First-principles data

At the r2SCAN meta-GGA level, BaGa3Zn (space group I4mm, No. 107) shows an interband part of Im ε(ω) at a photon energy of 3 eV of 19 and an interband part of Im ε(ω) at a photon energy of 5 eV of 5.4.
According to r2SCAN+rVV10, C6H5Cl2N (space group P21/c) has a cell volume per atom of 11.3 Å³/atom. Measurements on C6H5Cl2N (P21/c) find a volume of 11.76 Å³/atom (120 K, diffraction).